Computed values

Q: What does HSE06 hybrid DFT give for Al6NbTa in Cmmm, No. 65?
A: The D(E) averaged from about 0.4 eV below to about 0.4 eV above EF is 0.116 states/eV per atom.

Q: What does DFT-LDA give for In3NiSc4 in P4/mmm, No. 123 (moments aligned ferromagnetically)?
A: The D(E) averaged from about 0.4 eV below to about 0.4 eV above EF is 0.809 states/eV per atom and the highest spin moment of any atom is 0.000 Bohr magnetons.

Task: estimate the N12-SX result for Se6SnTa3Te2 in P3m1, No. 156 (P = 4.5 GPa).
Answer: D(E) averaged from about 0.4 eV below to about 0.4 eV above EF 0.410 states/eV per atom

Task: estimate the r2SCAN meta-GGA result for As2Hf3Sb2Zr in P-3m1, No. 164 (ε_biax = +1.5% in the (10-10) plane) (remark: doubtful: the average over energy may be far from the value at the Fermi level itself, and can even change the other way).
Answer: D(E) averaged from about 0.4 eV below to about 0.4 eV above EF 0.275 states/eV per atom

Q: What does PBEsol+SOC give for AlMo in I41/amd?
A: The D(E) averaged from about 0.4 eV below to about 0.4 eV above EF is 0.356 states/eV per atom and the energy difference ΔE with respect to the C2/m phase is -54.65 meV per atom.

Q: What does DFT (PBEsol) give for AsMnMo in P4/nmm, No. 129 (ε_[100] = -3%, uniaxial)?
A: The D(E) averaged from about 0.4 eV below to about 0.4 eV above EF is 0.737 states/eV per atom, the highest spin moment of any atom is 2.856 Bohr magnetons, the total energy per atom referenced to zero strain is 1.784 meV per atom and the axial stress under uniaxial loading (tensile positive) is -1.159 GPa.

Task: estimate the r2SCAN+SOC result for HfInZr6 in Amm2, No. 38 (ε_[001] = -1.6%, uniaxial).
Answer: D(E) averaged from about 0.4 eV below to about 0.4 eV above EF 1.151 states/eV per atom

Task: estimate the DFT-LDA result for MoNbSe4 in P-3m1, No. 164.
Answer: D(E) averaged from about 0.4 eV below to about 0.4 eV above EF 0.403 states/eV per atom

Task: estimate the r2SCAN meta-GGA result for beta-Fe2O5P in I41/amd, No. 141 (remark: not the ground state).
Answer: D(E) averaged from about 0.4 eV below to about 0.4 eV above EF 0.143 states/eV per atom, DOS spin polarization near EF -99.85 % and highest spin moment of any atom 3.970 Bohr magnetons
Experimentally, Fe2O5P (Pnma) has an ordered moment of 4.22 μB (for Fe, the larger of two iron sites, at 12.1 K).

Task: estimate the r2SCAN meta-GGA result for Al7Co2Nb2Ta in Cm, No. 8 (remark: doubtful: the average over energy may be far from the value at the Fermi level itself, and can even change the other way).
Answer: D(E) averaged from about 0.4 eV below to about 0.4 eV above EF 0.611 states/eV per atom

Task: estimate the DFT (PBEsol) result for ScCu7O12 in Im-3 (-1.5% biaxial strain in the (110) plane).
Answer: D(E) averaged from about 0.4 eV below to about 0.4 eV above EF 0.424 states/eV per atom, total energy per atom referenced to zero strain 4.477 meV per atom and average in-plane stress (tensile positive) -4.632 GPa

Task: estimate the rVV10+U+SOC result for Mg5NbO6 in C2/m, No. 12 (remark: doubtful: a missing or small moment may come from starting with too little spin, or none).
Answer: D(E) averaged from about 0.4 eV below to about 0.4 eV above EF 0.569 states/eV per atom

Task: estimate the DFT-LDA result for C2MnY in Cmcm, No. 63 (90° spiral magnetic order).
Answer: D(E) averaged from about 0.4 eV below to about 0.4 eV above EF 0.639 states/eV per atom and highest spin moment of any atom 0.891 Bohr magnetons

Task: estimate the HSE06 hybrid DFT result for Co3RuAg6Cu6 in Pm (+0.5% uniaxial strain along [100]).
Answer: D(E) averaged from about 0.4 eV below to about 0.4 eV above EF 0.290 states/eV per atom, DOS spin polarization near EF -18.28 % and highest spin moment of any atom 2.310 Bohr magnetons

Q: What does DFT-LDA give for HfTe8TiZr2 in P2/m, No. 10?
A: The D(E) averaged from about 0.4 eV below to about 0.4 eV above EF is 0.404 states/eV per atom.

Q: What does r2SCAN meta-GGA give for Cu2MoRu10W3 in P4/mmm, No. 123?
A: The D(E) averaged from about 0.4 eV below to about 0.4 eV above EF is 0.884 states/eV per atom.

Task: estimate the AM05 result for C4MoSi2Zr in P3m1, No. 156 (P3m1 ordering, 40% unlike pairs) (remark: doubtful: the average over energy may be far from the value at the Fermi level itself, and can even change the other way).
Answer: D(E) averaged from about 0.4 eV below to about 0.4 eV above EF 0.398 states/eV per atom

Q: What does MVS give for Ni3AuSn2 in P63/mmc (+1.5% biaxial strain in the (0001) plane, other dimensions held)?
A: The D(E) averaged from about 0.4 eV below to about 0.4 eV above EF is 0.528 states/eV per atom.

Q: What does DFT-LDA give for Pt2S10Sn2Ta in C2/m, No. 12?
A: The D(E) averaged from about 0.4 eV below to about 0.4 eV above EF is 0.270 states/eV per atom.

Q: What does HSE06 hybrid DFT give for Mo2Se8TaTi in P-6m2, No. 187 (cell parameters taken from TiMo2TaS8)?
A: The D(E) averaged from about 0.4 eV below to about 0.4 eV above EF is 0.200 states/eV per atom.

Task: estimate the r2SCAN+D3(BJ) result for B3In3N4P2 in Amm2, No. 38 (P = 10 GPa).
Answer: D(E) averaged from about 0.4 eV below to about 0.4 eV above EF 0.177 states/eV per atom

Q: What does WC give for La4CuO7 in C2/m (at 20 GPa)?
A: The D(E) averaged from about 0.4 eV below to about 0.4 eV above EF is 0.058 states/eV per atom.

Task: estimate the optPBE-vdW result for Pb3Si5Y4 in C2, No. 5.
Answer: D(E) averaged from about 0.4 eV below to about 0.4 eV above EF 0.470 states/eV per atom

Q: What does rev-vdW-DF2 give for Se3Sn4Ta4Te in I4mm, No. 107 (ε_biax = -2% in the (001) plane)?
A: The D(E) averaged from about 0.4 eV below to about 0.4 eV above EF is 0.495 states/eV per atom.